GaAlO3 in R32, mercury at the aluminum position, 1 in every 8 substituted by PBEsol → a 4.952 Å, lattice constant c 13.36 Å, average of the 6 shortest interatomic distances from the doping site 2.219 Å, lattice volume change on a per-atom basis 3.551 %
HfTiSe4 in P-3m1, chlorine at the selenium position (next to 3 Hf), x_Cl = 6.25% by LAK → average DOS within approximately ±0.4 eV of the Fermi level 0.341 states/eV per atom
MgZnO2 in P4/mmm, indium at the zinc position, x_In = 25% by PBE → a 3.113 Å, lattice constant c 4.408 Å, average of the 6 shortest interatomic distances from the doping site 2.241 Å, lattice volume change on a per-atom basis 7.714 %
K2AgAs in Cmcm, cesium at the potassium position, 1 in every 16 substituted by PBE → a 10.21 Å, cell parameter along the b axis 7.985 Å, lattice constant c 6.162 Å, average of the 15 shortest interatomic distances from the doping site 3.833 Å, lattice volume change on a per-atom basis 1.710 %
ZrTiN2 in Amm2, neutral Ti vacancy (site 1 of 3), 24-atom cell, from the pure elements by SevenNet-l3i5 (machine-learned potential) → ΔEf 3.00 eV
B4 zinc monoxide, (10-10) facet, 8.4-Å-thick slab by PBE → surface energy σ 1.05 J m-2
Hf3Se5Te in R3, two-dimensional structure, 1-layer by PBE+D3(BJ) → E_f -1.14 eV/atom
Mg4S2SeTe in P3m1, (11-20) surface, 6.3 Å film by PBEsol → electron affinity χ 3.17 eV
ilmenite-type zinc metagermanate, gallium at the germanium position, x_Ga = 12.5% by PBE → total spin magnetic moment of the cell 0.999 μB, maximum atom-resolved spin moment 0.073 μB
NaCl-type lutetium(III) nitride, (001) facet, 9.5-Å-thick slab by PBE → surface energy σ 1.15 J m-2
BaSrTi2O6 in Cm, neutral O vacancy (site 2 of 4), 30-atom cell by rVV10 (remark: doubtful: the moment doesn't fit the electron count, so bands are partly filled on this k-mesh) → total spin magnetic moment of the cell 1.363 μB, maximum atom-resolved spin moment 0.143 μB
Fe2SeTe in P-6m2, (11-20) facet, 6.0-Å-thick slab by WC → electron work function 5.04 eV
ZnSnPAs in Cc by PBE → smallest interatomic separation 2.393 Å
BaCd2CSe in P3m1, I substituting for Se, under -1% of biaxial strain in the (0001) plane (on the ordered crystal's own axes), 1 in 6 by PBEsol+D3 (remark: doubtful) → total spin magnetic moment of the cell 0.004 μB, maximum atom-resolved spin moment 0.000 μB
IrPd2NiGe2 in P21/m by r2SCAN → volume per atom 14.6 A^3/atom
LiAg2 in P-3m1, (0001) facet, 20.6-Å-thick slab by PBE → average nearest-neighbor distance 2.762 Å, film thickness t from the outermost nuclear positions 18.04 Å, smallest interatomic separation 2.743 Å
NbPS in Immm by PET-OMat-S (machine-learned potential) → volume per atom 16.5 A^3/atom [experimental value: volume = 16.08 Å³/atom (diffraction)]
TiMoC in P3m1, (11-20) facet, 6.0-Å-thick slab by PBEsol → average DOS within approximately ±0.2 eV of the Fermi level 0.885 states/eV per atom
In4Sb3P in P-43m, neutral indium-on-antimony antisite, 32-atom supercell, elemental reference states by PBEsol (remark: doubtful) → ΔEf 1.07 eV
SnGeSi4O12 in C2 by PBEsol → effective mass of electrons 0.74 m_e
RuNiSi4 in P4/mmm, (101) facet, 9.6-Å-thick slab by PBE → surface energy σ 1.16 J m-2
cubic spinel trigermanium tetranitride by HSE06@PBE → calculated VBM–CBM gap 3.09 eV
SrAg4AsSb in R3m, neutral missing arsenic atom, 28-atom supercell by PBEsol → average DOS within approximately ±0.4 eV of the Fermi level 0.247 states/eV per atom
Ba2OS in R-3m, neutral missing oxygen atom, 28-atom supercell, elemental reference states by optB88-vdW (remark: doubtful: it includes the strain energy of another functional's geometry) → ΔEf 6.78 eV
Ge2Sc2Se5 in P-3m1 by PET-OMat-S (machine-learned potential) (remark: doubtful: it includes the strain energy of another functional's geometry) → E_f -0.98 eV/atom
Pd2InAs in Pmn21, (100) facet, 3.5-Å-thick slab by LDA → electron work function 4.51 eV
cubic CsO4Cl in F-43m, (001) surface, 8.1 Å film by r2SCAN → electron affinity χ 1.05 eV
FeCoNi in Imm2, (010) facet, 8.7-Å-thick slab by LDA → surface energy σ 3.06 J m-2
CsTlClI in P4mm by PET-OMat-S+D3(BJ) (machine-learned potential) → C44 0.37 GPa, Poisson's ratio νH in the Hill approximation 0.366
Nb2W2SSe7 in Pm, Br substituting for Se (site 7 of 7), 1 in 14 by optB88-vdW (remark: doubtful: it includes the strain energy of another functional's geometry) → substitution energy -0.87 eV
W2Re in Fmmm, (001) facet, 19.9-Å-thick slab by SevenNet-l3i5 (machine-learned potential) → surface energy σ 3.20 J m-2
ZrTiSi2 in P21/m, (010) facet, 7.3-Å-thick slab by LDA → surface energy σ 2.19 J m-2